Simulation summary

rhombohedral InGa$_{3}$O$_{6}$ (space group R3, no. 146), +1.2% uniaxial strain along [0001]
functional: GLLB-SC
calculated smallest valence-to-conduction band gap at the same k-point: 3.825 eV
observed: In0.5Ga1.5O3 (alloy, monoclinic beta-Ga2O3 type (dominant), C2/m): band gap 4.55 eV (film)

WSSe, two-dimensional crystal, +1.5% biaxial strain in its plane
functional: PBEsol
remark: doubtful
conduction band minimum below the vacuum level: 4.25 eV

monoclinic Sn$_{3}$GeO$_{8}$ (space group C2/m, no. 12)
functional: r2SCAN
directional harmonic mean hole mass ⟨1/m$_{h}$*⟩⁻¹: 1.454 m_0

orthorhombic GeSi$_{3}$O$_{8}$ (space group Immm, no. 71), -4.5% uniaxial strain along [010]
functional: PBEsol
remark: doubtful
strain energy: 31.16 meV per atom